DFT-r2SCAN run on As3 Ba4 Mg4 O2 P1 in Amm2 finished: volume = 23 Å³ per atom
vdW-DF run on ordered Li3As0.5P0.5 in Amm2 finished: volume = 16 Å³ per atom
DFT-PBEsol run on Co1 Ru1 Sc1 Zr1 in P4mm finished: volume = 16 Å³ per atom
DFT-HSE06 run on Ag1 Cs1 Na2 O2 in Fmmm finished: volume = 19 Å³ per atom
DFT-PBEsol run on Be3Mn4Si3O12S in P-43n (remark: not the ground state) finished: volume = 12 Å³ per atom [lab value: volume 12.14 Å³/atom (diffraction)]
DFT-HSE06 run on ordered Ta2Se1.5S1.5 in Pm finished: volume = 19 Å³ per atom
DFT-r2SCAN run on Al5 Fe1 Ru4 in P4/mmm (remark: doubtful) finished: volume = 13 Å³ per atom
DFT-PBEsol run on Cl1 In1 S4 Sb2 in P-1 (remark: doubtful) finished: volume = 22 Å³ per atom [lab value: Cl1 In1 S4 Sb2 (C2/m): volume 24.32 Å³/atom (293 K, diffraction)]
DFT-PBEsol run on Al2 C4 Ta1 Ti1 in C2/m finished: volume = 10 Å³ per atom
DFT-PBEsol run on Ba2 O3 Sr1 in Immm finished: volume = 19 Å³ per atom
PET-OMat-S (machine-learned potential) run on Al1 Cu2 In1 Se4 in I-42m finished: volume = 24 Å³ per atom
DFT-PBEsol run on Rb2RuI6 in Fm-3m finished: volume = 37 Å³ per atom